First-principles data

formula	symmetry	case	theory	remark	magnetic moment [μB per atom]	experimental value
NbRhCo4	F-43m	-	HSE	-	1.29	-
NiRh2	Immm, no. 71	same cell size and shape as IrRh2	HSE12s	-	1.22	-
ScCuCoGa	F-43m	on the lattice of ScIrCoGa	r²SCAN	-	0.41	-
C4CrNb3	Pm-3m, no. 221	+2% biaxial strain in (001), no Poisson relaxation	LDA (VWN)	-	0.25	-
LaNdPt6Rh4	Immm, no. 71	-	r²SCAN	-	0.25	-
Ba2RuSe6Sr	R-3, no. 148	-	PBEsol+SOC	-	0.20	-
Heusler Co2MnGa	Fm-3m	-2% biaxial strain in the (111) plane	HSE	-	1.84	unstrained Co2MnGa (Fm-3m): saturation moment per atom 1.018 μB (single crystal, 5 K, SQUID magnetometry)
EuNaS2	R-3m, no. 166	-	HSE12s	-	1.50	-
Br2O2ScV	Pmm2, no. 25	-	rVV10	-	0.33	-
AsCo2SiY	I4mm, no. 107	same cell size and shape as YCo2SiP	HISS	-	0.30	-
VAu	P4/nmm	on the lattice of TiAu	r2SCAN+SOC	-	0.51	-
F6MnSn	P-1, no. 2	-	N12-SX	not the ground state	0.62	-
Co5Nb	F-43m, no. 216	P = 6 GPa	PBEsol+SOC	-	0.91	-
CrF5Rb2	P4/mmm, no. 123	-	r2SCAN+rVV10	-	0.00	-
Pt4Ni6LiAu	I4/mmm	on the lattice of Pt4Pd6LiAu	GGA-PBEsol	-	0.43	-
O3RuSr	Imma, no. 74	-	GGA-PBEsol	-	0.35	O3RuSr (Pnma): net moment 0.324 μB/atom (roughly, extrapolated to 0 K, by SQUID magnetometry, on a single crystal)
Br2CoF2K2	C2/m, no. 12	-	TASK	-	0.43	-
L12 FeNi3	Pm-3m, no. 221	uniaxial strain ∥ [110]: -2%	r²SCAN	-	1.32	unstrained FeNi3 (Cu3Au type, Pm-3m): saturation moment per atom 1.2 μB (ordered, approximate)
IrMnNbRu	F-43m, no. 216	biaxial ε_∥ = -0.5%, (111) plane	HSE	-	1.23	-
CoGaPdTi	F-43m, no. 216	-	GGA-PBEsol	-	0.13	-
AlMn2Mo	Fm-3m, no. 225	-4.5% biaxial strain in (001), no Poisson relaxation	GGA-PBEsol	-	0.23	-
Co2Fe	C2/c, no. 15	-	GGA-PBEsol	-	1.86	-
Ca3CoO6	C2/m, no. 12	-	PBEsol+SOC	-	0.30	-
CsF6Os	R-3, no. 148	uniaxial strain ∥ [1-100]: +3%	r²SCAN	-	0.38	-